Computed values

Within DD-PBE0, PSF3 (Pmn21) (at 1.5 GPa) is found to have a calculated energy gap of 8.5 eV.
Within HSE, rock-salt NaBr (Fm-3m) is found to have a volume of 27 Å3/atom. Measurements on it find a volume of 26.65 Å³/atom (305 K, diffraction).
Within AM05, L12 Fe3Pt is found to have a softest optical mode frequency at q = 0 (negative if unstable) of 144.9 cm-1.
Sc3GaAlN5 (R3m) was studied in optB88-vdW, where its calculated minimum direct band gap equals 2.625 eV.